{"compound": "IrCo2", "space_group": "P3m1", "system": "at 3 GPa", "method": "GGA-PBE", "V/N [A^3/atom]": 12.2}
{"compound": "NiPt3Si8", "space_group": "Cmmm", "system": "at 5 GPa", "method": "optB88-vdW", "near-Fermi-level density of states (DOS, window half-width ≈ 0.4 eV) [states/eV per atom]": 0.302}
{"compound": "GeO8Si2Sn", "space_group": "Imm2", "system": "at 5 GPa", "method": "GGA-PBEsol", "hole eff. mass (directional harmonic avg.) [m_e]": 1.285}
{"compound": "ZB indium monoarsenide", "method": "r²SCAN", "remark": "without LO-TO splitting", "highest optical phonon frequency at Γ [1/cm]": 210, "lab value": "highest zone-centre phonon 221.8 cm⁻¹ (polycrystal, 295 K, micro-Raman)"}
{"compound": "ordered Mg0.4Zn0.6O", "space_group": "I-4m2", "method": "rigid-ion Morse (force field)", "V/N [A^3/atom]": 11.8}
{"compound": "Pt3SSe5", "system": "sheet", "method": "HSE06", "calculated E_g^dir [eV]": 2.145}
{"compound": "willemite-II trisilicon tetranitride", "system": "-1% biaxial strain in the (001) plane", "method": "MACE-MPA-0 (machine-learned potential)", "V/N [A^3/atom]": 9.7, "lab value": "unstrained Si3N4 (P63/m): volume 10.39 Å³/atom (200 K, diffraction)"}
{"compound": "Al2LiNaO4", "space_group": "Pc", "method": "revPBE+D3(BJ)", "remark": "doubtful: it includes the strain energy of another functional's geometry", "enthalpy of formation [eV atom⁻¹]": -2.64}
{"compound": "Nb2ReV", "space_group": "P2/m", "system": "+1% uniaxial strain along [010]", "method": "GGA-PBEsol", "near-Fermi-level density of states (DOS, window half-width ≈ 0.2 eV) [states/eV per atom]": 0.755, "mean Fermi velocity ⟨v_F⟩ [10⁵ m/s]": 5.008, "E(ε) − E(0) [meV/atom]": 1.077, "longitudinal stress in uniaxial tension (+) or compression (−) [GPa]": 2.153}
{"compound": "HfO9Pb3TiZr", "space_group": "P3m1", "system": "+1% biaxial strain in the (0001) plane", "method": "PBE0", "calculated VBM–CBM gap [eV]": 4.80}
{"compound": "AlCoGeRu", "space_group": "P4mm", "method": "MACE-MPA-0 (machine-learned potential)", "enthalpy of formation [eV atom⁻¹]": -0.41}
{"compound": "ordered Mg0.5Cd0.5Te", "space_group": "P3m1", "method": "PBE0@PBE", "calculated E_g^dir [eV]": 2.928}
{"compound": "VMo2N3", "space_group": "P-6m2", "system": "+2.4% biaxial strain in the (11-20) plane, other dimensions held", "method": "PET-OMat-S (machine-learned potential)", "E(ε) − E(0) [meV/atom]": 28.84, "direction-averaged in-plane stress σ_ip (positive for tension) [GPa]": 18.92}
{"compound": "Y4AsPSe3", "space_group": "P-6m2", "method": "vdW-DF-cx", "remark": "doubtful: it includes the strain energy of another functional's geometry", "enthalpy of formation [eV atom⁻¹]": -1.43}
{"compound": "Ni", "space_group": "Fm-3m", "system": "-1.5% biaxial strain in the (111) plane", "method": "r²SCAN", "net magnetization [Bohr magnetons per atom]": 0.70, "lab value": "unstrained Ni (fcc, Fm-3m): saturation moment per atom 0.61 μB"}
{"compound": "K4NiPt", "space_group": "R-3m", "method": "LDA (VWN)", "remark": "doubtful", "near-Fermi-level density of states (DOS, window half-width ≈ 0.2 eV) [states/eV per atom]": 0.655}
{"compound": "CrCuGaRu", "space_group": "P4mm", "system": "at 12 GPa", "method": "CHGNet 0.3.0 (machine-learned potential)", "remark": "doubtful: it relaxed to a cell whose proportions differ from the given one's by over 8%", "V/N [A^3/atom]": 12.6}
{"compound": "lithium formate monohydrate (LiCH3O3)", "method": "r²SCAN+D3(BJ)", "enthalpy of formation [eV atom⁻¹]": -1.31}
{"compound": "BiScSeTe2", "system": "2D sheet, +4.8% uniaxial strain along a shortest lattice vector, other dimensions held", "method": "AM05", "calculated VBM–CBM gap [eV]": 0.78}
{"compound": "Cd2S4SeZn3", "space_group": "R3m", "system": "at 1.5 GPa", "method": "WC", "hole eff. mass (directional harmonic avg.) [m_e]": 0.329}
{"compound": "Be2C (diberyllium carbide)", "space_group": "Fm-3m", "system": "-0.75% uniaxial strain along [111]", "method": "GGA-PBEsol", "electron effective mass [m_e]": 0.30}
{"compound": "spinel CdO4Rh2", "method": "GGA-PBE", "ρ_calc [g/cc]": 7.222, "mean NN distance [Å]": 2.090, "a [Å]": 8.892, "average distance from the Cd site to its 4 nearest neighbors [Å]": 2.215, "lab value": "a = 8.73 Å (powder, diffraction)"}
{"compound": "MoNa2O6Zr", "space_group": "R3", "method": "GGA-PBEsol", "enthalpy of formation [eV atom⁻¹]": -2.48}
{"compound": "Hf2MoO8Ti", "space_group": "P2", "method": "GGA-PBEsol", "V/N [A^3/atom]": 12.9}
{"compound": "AlB2Re2", "space_group": "Cmmm", "method": "SevenNet-l3i5 (machine-learned potential)", "bulk modulus K [GPa]": 179}
{"compound": "rock-salt lead monoselenide", "space_group": "Fm-3m", "method": "rev-vdW-DF2", "V/N [A^3/atom]": 29.3, "lab value": "volume 28.71 Å³/atom (diffraction)"}
{"compound": "3C-carborundum", "space_group": "F-43m", "method": "GGA-PBEsol", "ΔE relative to Cm [meV/atom]": -850.5}
{"compound": "LuScAl2O6", "space_group": "Imm2", "system": "on the lattice of LaScAl2O6", "method": "LDA", "calculated E_g^dir [eV]": 3.500}
{"compound": "ordered Ta0.5Nb0.5P", "space_group": "Pmm2", "system": "+5.4% shear strain between [001] and [010]", "method": "LDA", "near-Fermi-level density of states (DOS, window half-width ≈ 0.2 eV) [states/eV per atom]": 0.204}
{"compound": "B7GaN8", "space_group": "Imm2", "system": "at 0.5 GPa", "method": "LDA", "hole eff. mass (directional harmonic avg.) [m_e]": 0.802}
{"compound": "Mg6SnO7", "space_group": "R-3m", "method": "GGA-PBEsol", "calculated VBM–CBM gap [eV]": 0.50}
{"compound": "Ti2Ta2NbNi5", "space_group": "P4/mmm", "system": "on the lattice of Ti2Ta2NbRu5", "method": "GGA-PBEsol", "near-Fermi-level density of states (DOS, window half-width ≈ 0.2 eV) [states/eV per atom]": 1.470}